Calculated properties

Au-In-Bi compound AuIn3Bi3 (space group Fmm2, No. 42), using the CuIn3Bi3 cell parameters by GGA-PBEsol => mean distance to the nearest neighbour 3.106 Å, mean distance from the Au site to its 12 nearest neighbours 3.108 Å
yttrium manganese platinum phosphide (YMnPtP2) (space group I-4m2, No. 119) by SCAN+rVV10 => calculated band gap 0.00 eV
lead bismuth sulfide (Pb2Bi2S5) (space group P-3m1, No. 164), P-3m1 configuration, 0% heteroatomic pairs by HSE06 => calculated band gap 0.00 eV
ZrNiGe (space group Pnma), +2% uniaxial strain along [100] by PET-OMAD-S (machine-learned potential) => volume 15.3 Å³ per atom
Ga2InB2As5 (space group Imm2, No. 44) by MACE-MPA-0 (machine-learned potential) => formation energy 0.01 eV per atom
chrome carbide (space group Cmcm, No. 63), +1.2% [010] uniaxial strain by MACE-MPA-0 (machine-learned potential) => volume 8.7 Å³ per atom [observed: unstrained Cr3C2 (Pnma): volume = 8.98 Å³/atom (diffraction)]
Mn-Rh-Pt compound MnRh2Pt6 (space group C2/m, No. 12) by BLYP (remark: not the ground state) => net magnetic moment 0.42 μB per atom
K2MgGeS4 (space group I-42m, No. 121) by PBEsol+D3 => formation energy -1.19 eV per atom
ZnAc2O4 (space group I4/mmm), +1% biaxial strain in the (001) plane, other dimensions held by r²SCAN => calculated band gap 1.43 eV
gold indium antimonide (Au4In3Sb) (space group I4/mmm, No. 139) by PET-OMat-S (machine-learned potential) => elastic constant C11 111.1 GPa, elastic constant C12 58.79 GPa, elastic constant C13 54.74 GPa, elastic constant C33 105.9 GPa, elastic constant C44 0.73 GPa
cesium cadmium cobalt hydride (CsCdCoH6) (space group P312, No. 149), under 3 GPa pressure by GLLB-SC => hole mass (harmonic mean over directions) 1.914 m_e
tungsten molybdenum nitride (WMo3N4) (space group C2/m, No. 12), +1% [001] uniaxial strain by SevenNet-0 (machine-learned potential) => energy relative to the unstrained cell 0.840 meV/atom, uniaxial stress, positive in tension 2.821 GPa
vanadium tin platinum selenide (VSn2PtSe8) (space group P3m1, No. 156), -0.8% [0001] uniaxial strain by rVV10 => density of states within about 0.4 eV of the Fermi level 0.384 states/eV per atom, spin polarisation near the Fermi level 56.58 %, largest spin moment on one atom 1.537 μB
Mg2Zn3S2O3 (space group P1, No. 1) by HSE06 (remark: doubtful) => hole mass (harmonic mean over directions) 0.925 m_e
silver gold tin antimonide (Ag5Au2SnSb) (space group Imm2, No. 44), using the In5Au2SnSb cell parameters by GGA-PBEsol => mean distance to the nearest neighbour 2.809 Å, mean distance from the Ag site to its first shell of neighbours 3.068 Å
Ti3Ag2Al (space group P4/mmm) by r2SCAN+rVV10 => formation energy -0.09 eV per atom
V2CSb (space group P63/mmc, No. 194), +4.5% (0001) biaxial strain by GGA-PBEsol => volume 13.9 Å³ per atom
vanadium-gallium (space group P63/mmc, No. 194), using the V3Sn cell parameters by HISS => net magnetic moment 1.20 μB per atom
Zn3Cd2S2Te3 (space group Cm, No. 8) by r²SCAN => hole mass (harmonic mean over directions) 0.397 m_e
zirconium molybdenum silicide (ZrMoSi) (space group Pnma, No. 62), +1.5% (001) biaxial strain by vdW-DF3-opt1 => density of states within about 0.4 eV of the Fermi level 0.491 states/eV per atom
Cs2MnFeC6N6 (space group Fm-3m) by mBEEF => largest spin moment on one atom 4.536 μB
Na2SnS2Te (space group Imm2, No. 44) by HSE06 => density 3.071 g/cm³, mean distance to the nearest neighbour 2.555 Å, lattice constant a 4.344 Å, lattice constant b 13.00 Å, lattice constant c 6.826 Å, mean distance from the Na site to its 4 nearest neighbours 2.870 Å
MgTi3Fe4 (space group R-3m) by PBEsol+DMFT => largest lasting moment of a d shell in the paramagnet 0.555 μB, largest instantaneous moment of a d shell 1.820 μB, mass enhancement of the quasiparticles 1.618
rubidium lithium copper arsenide (RbLiCuAs) (space group P21/m, No. 11) by HSE06 => calculated smallest direct gap 1.692 eV